First-principles data

Calculations on tetragonal NaLiH2 (P4/mmm) with PBEsol+D3(BJ) yield an isotropic shear modulus μ (Hill approximation) of 31.41 GPa, a Young's modulus (Voigt–Reuss–Hill average) of 71.21 GPa and an energy of mixing ΔE_mix (reference states: LiH and NaH, both in space group Fm-3m) of 71.75 meV atom⁻¹.
With optB88-vdW, we obtain for cuprite Cu2O an isotropic shear modulus μ (Hill approximation) of 3.85 GPa, a Young's modulus (Voigt–Reuss–Hill average) of 11.41 GPa, a C11 of 118.2 GPa, a C12 of 111.7 GPa, a C44 of 4.28 GPa and a Poisson's ratio (Hill) of 0.483. In the lab, Cu2O (Pn-3m) shows a shear modulus of 10.3 GPa (Cu2O type, 293 K, Hill average from single-crystal elastic constants, ultrasonic pulse), a Young's modulus of 30.1 GPa, a C11 of 116.5 GPa (pulse-echo), a C12 of 100.3 GPa (pulse-echo), a C44 of 12.1 GPa (pulse-echo) and a Poisson's ratio of 0.454 (single crystal, ultrasonic).
Calculations on zinc blende SiGe (F-43m) with DFT (r2SCAN) yield an isotropic shear modulus μ (Hill approximation) of 63.86 GPa, a Young's modulus (Voigt–Reuss–Hill average) of 153.0 GPa, a C11 of 148.8 GPa, a C12 of 52.04 GPa, a C44 of 76.88 GPa and a Poisson's ratio (Hill) of 0.198.
With PET-OMat-S (machine-learned potential), we obtain for tetragonal ZrCuInBi (P4/nmm) an isotropic shear modulus μ (Hill approximation) of 27.99 GPa, a Young's modulus (Voigt–Reuss–Hill average) of 75.79 GPa, a C11 of 131.7 GPa, a C12 of 66.52 GPa, a C13 of 69.44 GPa and a C33 of 108.2 GPa.
With PET-OMat-S (machine-learned potential), we obtain for rhombohedral Mg2Cu3Ag (R-3m) an isotropic shear modulus μ (Hill approximation) of 30.78 GPa, a Young's modulus (Voigt–Reuss–Hill average) of 82.28 GPa, an ω_max(Γ) of the simulation cell of 288.2 1/cm, a Poisson's ratio (Hill) of 0.337, a longitudinal wave speed cL in a polycrystal of 4.515 km/s and a polycrystalline transverse sound velocity of 2.241 km/s.
With PET-MAD-S 1.6 (machine-learned potential), we obtain for MoW2C3 (R32) an isotropic shear modulus μ (Hill approximation) of 210.6 GPa, a Young's modulus (Voigt–Reuss–Hill average) of 514.2 GPa, an ω_max(Γ) of the simulation cell of 585.5 1/cm, an energy of mixing ΔE_mix (reference states: WC and MoC, both in space group P-6m2) of 6.862 meV atom⁻¹, a Poisson's ratio (Hill) of 0.221 and a longitudinal wave speed cL in a polycrystal of 6.673 km/s.
Calculations on hexagonal Fe2GeSi (P-6m2) with PET-OMat-S (machine-learned potential) yield an isotropic shear modulus μ (Hill approximation) of 87.49 GPa, a Young's modulus (Voigt–Reuss–Hill average) of 222.3 GPa, a C11 of 297.6 GPa, a C12 of 142.5 GPa, a C13 of 74.28 GPa and a C33 of 283.1 GPa.
Calculations on orthorhombic Ti2VMoN2 (Imm2) with PET-OMAD-S (machine-learned potential) yield an isotropic shear modulus μ (Hill approximation) of 90.42 GPa, a Young's modulus (Voigt–Reuss–Hill average) of 235.4 GPa, a Poisson's ratio (Hill) of 0.302, a longitudinal wave speed cL in a polycrystal of 7.037 km/s, a polycrystalline transverse sound velocity of 3.748 km/s and a θD from elastic constants of 550.2 K.
Calculations on spinel Sc2ZnO4 with MACE-MPA-0 (machine-learned potential) yield an isotropic shear modulus μ (Hill approximation) of 70.01 GPa, a Young's modulus (Voigt–Reuss–Hill average) of 183.0 GPa, a C11 of 224.4 GPa, a C12 of 124.6 GPa, a C44 of 87.81 GPa and a Poisson's ratio (Hill) of 0.307.
With MACE-MPA-0 (machine-learned potential), we obtain for monoclinic Cs4TeSe5 (Cm) an isotropic shear modulus μ (Hill approximation) of 5.57 GPa, a Young's modulus (Voigt–Reuss–Hill average) of 14.41 GPa, an ω_max(Γ) of the simulation cell of 236.7 1/cm, an energy of mixing ΔE_mix (reference states: Cs2Te3 and Cs2Se3, both in space group Cc) of -14.94 meV atom⁻¹, a Poisson's ratio (Hill) of 0.293 and a longitudinal wave speed cL in a polycrystal of 2.135 km/s.
With GFN1-xTB (tight binding), we obtain for cubic Si4SnGe3 (P-43m) an isotropic shear modulus μ (Hill approximation) of 34.06 GPa, a Young's modulus (Voigt–Reuss–Hill average) of 89.00 GPa, an energy of mixing ΔE_mix (reference states: SiSn and SiGe, both in space group F-43m) of -83.20 meV atom⁻¹, a Poisson's ratio (Hill) of 0.306, an estimated Vickers hardness (empirical correlation) of 5.143 GPa and a longitudinal wave speed cL in a polycrystal of 5.605 km/s.
With DFT-PBEsol, we obtain for trigonal ScInGaN3 (P3m1) an isotropic shear modulus μ (Hill approximation) of 105.8 GPa, a Young's modulus (Voigt–Reuss–Hill average) of 270.4 GPa, a C11 of 375.8 GPa and a C12 of 139.6 GPa.
Calculations on cubic Zr4C3N (Pm-3m) with DFT-PBE yield an isotropic shear modulus μ (Hill approximation) of 174.1 GPa, a Young's modulus (Voigt–Reuss–Hill average) of 417.4 GPa and an energy of mixing ΔE_mix (reference states: ZrN and ZrC, both in space group Fm-3m) of -39.74 meV atom⁻¹.
Calculations on PdNiSeTe (P3m1) with PET-OMat-S (machine-learned potential) yield an isotropic shear modulus μ (Hill approximation) of 16.25 GPa, a Young's modulus (Voigt–Reuss–Hill average) of 46.28 GPa, a C11 of 127.5 GPa, a C12 of 88.68 GPa, a C13 of 85.78 GPa and a C33 of 132.6 GPa.
Calculations on tetragonal AlGaSb2 (P-4m2) with DFT-PBE yield an isotropic shear modulus μ (Hill approximation) of 29.35 GPa, a Young's modulus (Voigt–Reuss–Hill average) of 73.21 GPa, a Poisson's ratio (Hill) of 0.247, a longitudinal wave speed cL in a polycrystal of 4.306 km/s, a polycrystalline transverse sound velocity of 2.496 km/s and a θD from elastic constants of 265.5 K.
Calculations on hexagonal FePtNi2 (P-6m2) with SevenNet-l3i5 (machine-learned potential) yield an isotropic shear modulus μ (Hill approximation) of 65.62 GPa, a Young's modulus (Voigt–Reuss–Hill average) of 173.4 GPa, a C11 of 252.8 GPa, a C12 of 159.2 GPa, a C13 of 88.39 GPa and a C33 of 278.0 GPa.